DFT results

DFT-LDA predicts that MoTaS₃Se (P3m1) has a density of states N(E) averaged over approximately EF ± 0.2 eV of 0.440 states/eV per atom.
DFT (PBEsol) predicts that lead titanium oxide (Amm2) (on the lattice of PbZrO3) has a calculated lowest direct band-gap energy E_dir of 2.773 eV.
DFT (PBEsol) gives ZrTaC2 (P4/mmm) a ΔHf of -0.8 eV/atom.
HSE06@PBE predicts that HgCd₃Te₄ (Cm) (+2% biaxial strain in the (100) plane, other dimensions held) has a calculated band gap of 0.8 eV. As measured, Cd0.75Hg0.25Te (alloy, F-43m) has an optical gap of 1.03 eV (film, electrodeposited, annealed at 300 C, optical absorption).
DFT (PBEsol) gives BaTiO2S (Pmm2) (-1.6% biaxial strain in the (010) plane) a mean atomic volume of 17 Å^3/atom.
PET-OMat-S (machine-learned potential) gives cobalt (Fm3̄m) (started as Fmmm) a mean atomic volume of 11 Å^3/atom. Experiment gives Co (Fm-3m) a volume of 11.13 Å³/atom (diffraction).
PET-OMat-S (machine-learned potential) predicts that Fe3O4 (F-43m) has a mean atomic volume of 11 Å^3/atom. Measurements on it find a volume of 10.56 Å³/atom (diffraction).
DFT (PBE) predicts that Pt (Fm-3m) has an elastic stiffness constant C44 of 60.21 GPa, a Poisson's ratio νH in the Hill approximation of 0.401, a longitudinal sound speed in the polycrystalline material of 3.928 km/s, a shear sound speed (polycrystalline) of 1.597 km/s and a Debye temperature from elastic constants of 215.3 K. In experiments on Pt (Fm-3m), the C44 is 76.5 GPa (fcc), the Poisson's ratio is 0.39 (fcc, 293 K), the longitudinal speed of sound is 4.08 km/s (ultrasonic), the transverse speed of sound is 1730 m/s (293 K) and the Debye temperature is 225 K.